trigonal GeIKO$_6$ [P312] | HSE06+D3 | net magnetic moment: 0.0 μB per atom
trigonal Ag$_3$LuS$_6$Sc$_2$ [P-31m] | r2SCAN, of the electrons alone, at long wavelengths | birefringence: 0.039 | refractive index: 2.942
tetragonal AgKMgTe$_2$ [I-4m2] | Boltzmann equation in r2SCAN+rVV10 | mean lattice thermal conductivity in r2SCAN with dispersion forces at 300 K: 0.73 W/(m K)
Ca2BCN [Cm] | r2SCAN meta-GGA | volume: 14 Å³ per atom
α-lithium amide [I-4] | HSE06 hybrid DFT | calculated band gap: 5.0 eV
ilmenite-type O$_3$SbTl | r2SCAN+rVV10 | mean electron effective mass: 1.72 electron masses
rhombohedral RbSbF$_6$ (rubidium hexafluoroantimonate) [R-3] | HSE06 hybrid DFT | calculated band gap: 7.8 eV
tetragonal Na$_4$O$_5$U [I4/m] | r2SCAN meta-GGA | net magnetic moment: 0.0 μB per atom
hexagonal Ga$_4$NbNi$_5$ [P6$_3$/mmc] | r2SCAN meta-GGA | formation energy: -0.4 eV per atom
orthorhombic DyO$_5$Ti$_2$ [Pbam] | r2SCAN meta-GGA | volume: 12 Å³ per atom
rhombohedral GeHf$_2$SeTe [R3m] | r2SCAN meta-GGA | resistivity at 300 K: 28 μΩ cm
orthorhombic AsCTa$_3$ [Cmcm] | r2SCAN meta-GGA | net magnetic moment: 0.0 μB per atom
rhombohedral AsLiMn [R-3m] | r2SCAN meta-GGA | density: 4.14 g/cm³ | energy above competing phases: 26 meV/atom | cohesive energy: 3.25 eV/atom [experiment: AsLiMn (LiMnP type, P4/nmm): density 4.02 g/cm³ (measured density)]
monoclinic AuKTe$_2$ [C2/m] | r2SCAN+rVV10 | formation energy: -0.5 eV per atom
cubic HgGa$_2$S$_4$ (mercury thiogallate) [Fd-3m] | r2SCAN meta-GGA | volume: 20 Å³ per atom [experiment: HgGa2S4 (I-4): volume 22.21 Å³/atom (diffraction)]
Sn3PI3 [R3m] | r2SCAN+rVV10 | net magnetic moment: 0.0 μB per atom
2H-CuScO2 [P63/mmc] | r2SCAN+rVV10 | volume: 13 Å³ per atom [experiment: volume 12.78 Å³/atom (11 K, diffraction)]
cubic H$_3$NaPd [Pm-3m] | PBEsol with the coupling to phonons | Sommerfeld coefficient γ: 1.83 mJ/(mol K²)
Lu4MgRh6Ge6 [Im-3m] | the learned potential PET-MAD, at its own relaxed structure and not DFT's | volume in a learned potential, at its own relaxed structure: 17.34 Å³ per atom | formation energy in a learned potential, at its own relaxed structures: -0.957 eV per atom | energy above rivals in a learned potential, at its own relaxed structures: -14 meV per atom
orthorhombic NdSbTe$_3$Tm [Pmm2] | r2SCAN+rVV10 (remark: 4f levels left out) | calculated band gap: 0.0 eV
BeTiO3 [R3c] | DD-r2SCANH | calculated band gap: 4.6 eV
orthorhombic LaS$_3$Sb [Pna2$_1$] | r2SCAN meta-GGA | formation energy: -1.4 eV per atom
cubic HgMoTi$_2$ [Fm-3m] | r2SCAN+rVV10 | net magnetic moment: 0.0 μB per atom
orthorhombic PRhTa [Pnma] | r2SCAN, from the Fermi surface | mean plasma frequency: 3.12 eV